{"formula": "GeSiCSn", "sg": "R3m, No. 160", "xc": "PBE+D3(BJ)", "density of states within about 0.2 eV of the Fermi level [states/eV per atom]": 0.048}
{"formula": "NiPt", "sg": "R-3m, No. 166", "measured": "Ni0.5Pt0.5 (alloy, Fm-3m): ordered moment 0.28 μB (for Ni, magnetic diffuse neutron scattering)", "xc": "TPSS", "density of states within about 0.2 eV of the Fermi level [states/eV per atom]": 1.152, "mean Fermi velocity [10⁵ m/s]": 3.805, "spin polarisation near the Fermi level [%]": -61.96, "largest spin moment on one atom [μB]": 0.798}
{"formula": "VPtTe4", "sg": "P2/m", "xc": "PBEsol", "density of states within about 0.2 eV of the Fermi level [states/eV per atom]": 0.597, "spin polarisation near the Fermi level [%]": 47.33, "largest spin moment on one atom [μB]": 1.564}
{"formula": "TaTiSiGe", "sg": "Pmm2, No. 25", "xc": "LDA+SOC", "density of states within about 0.2 eV of the Fermi level [states/eV per atom]": 0.513}
{"formula": "Pb2CdCuO4", "sg": "P4mm, No. 99", "xc": "rev-vdW-DF2", "density of states within about 0.2 eV of the Fermi level [states/eV per atom]": 0.252}
{"formula": "CuCoHf2", "sg": "P4/mmm, No. 123", "xc": "r2SCAN", "density of states within about 0.2 eV of the Fermi level [states/eV per atom]": 0.818, "mean Fermi velocity [10⁵ m/s]": 3.561}
{"formula": "ZnCu2Ni", "sg": "P4/mmm, No. 123", "case": "+2% (001) biaxial strain, out-of-plane dimension fixed", "xc": "PBE", "density of states within about 0.2 eV of the Fermi level [states/eV per atom]": 0.288, "mean Fermi velocity [10⁵ m/s]": 6.327}
{"formula": "SnCuO2", "sg": "P4/nmm, No. 129", "case": "in the unit cell of CdSnO2", "xc": "rev-vdW-DF2", "density of states within about 0.2 eV of the Fermi level [states/eV per atom]": 0.545}